{"compound": "Ba2BiTaO6", "space_group": "C2/m", "method": "HSE06", "computed band gap [eV]": 3.50, "measured": "Ba2BiTaO6 (R-3): band gap = 3.2 eV (film, 40 nm, optical absorption)"}
{"compound": "tetragonal CdHgSe₂", "space_group": "P4̄m2", "method": "G0W0 with spin-orbit coupling", "computed band gap [eV]": 0.48}
{"compound": "orthorhombic Sn₇TiO₁₆", "space_group": "Immm", "method": "an optimally tuned hybrid with spin-orbit coupling", "computed band gap [eV]": 4.06}
{"compound": "tetragonal NiCs₂O₂", "space_group": "I4/mmm", "method": "r2SCAN+U", "computed band gap [eV]": 2.79}
{"compound": "orthorhombic GaHo₂Te", "space_group": "Cmcm", "method": "r2SCAN+rVV10", "remark": "4f levels left out", "computed band gap [eV]": 0.00}
{"compound": "LiGaSe2", "space_group": "Pna21", "method": "DD-r2SCANH with spin-orbit coupling", "computed band gap [eV]": 3.68, "measured": "band gap = 3.34 eV (single crystal, 298 K)"}
{"compound": "tetragonal AlCd₂AgS₄", "space_group": "I4̄2m", "method": "PBEsol", "computed band gap [eV]": 1.28}
{"compound": "In18Mo2SeO36", "space_group": "P-3", "method": "HSE06", "computed band gap [eV]": 3.29}
{"compound": "tetragonal AlGaCu₂Te₄", "space_group": "I4̄", "method": "HSE06 with spin-orbit coupling", "computed band gap [eV]": 1.36, "measured": "AlGaCu2Te4 (alloy, I-42d): band gap = 1.45 eV (nanostructure)"}
{"compound": "orthorhombic BWO (Bi₂WO₆)", "space_group": "Aea2", "method": "r2SCAN", "computed band gap [eV]": 2.52}
{"compound": "ilmenite-type magnesium metagermanate", "method": "DD-r2SCANH with spin-orbit coupling", "computed band gap [eV]": 7.56, "measured": "MgGeO3 (Pbca): optical gap = 5.68 eV (polycrystal, 295 K, diffuse reflectance)"}
{"compound": "Nb2MoO6", "space_group": "P42/mnm", "method": "HSE06", "computed band gap [eV]": 0.80}
{"compound": "Sr8Hg8OS15", "space_group": "P1", "method": "HSEsol", "computed band gap [eV]": 3.17}
{"compound": "monoclinic Cd₅HgO₆", "space_group": "C2/m", "method": "r2SCANh", "computed band gap [eV]": 0.20}
{"compound": "cubic Pd₂₄AgSr₇O₃₂", "space_group": "Im3̄", "method": "r2SCAN", "computed band gap [eV]": 0.00}
{"compound": "monoclinic perfluoroethane (C₂F₆)", "space_group": "C2/m", "method": "r2SCAN+rVV10", "computed band gap [eV]": 9.78}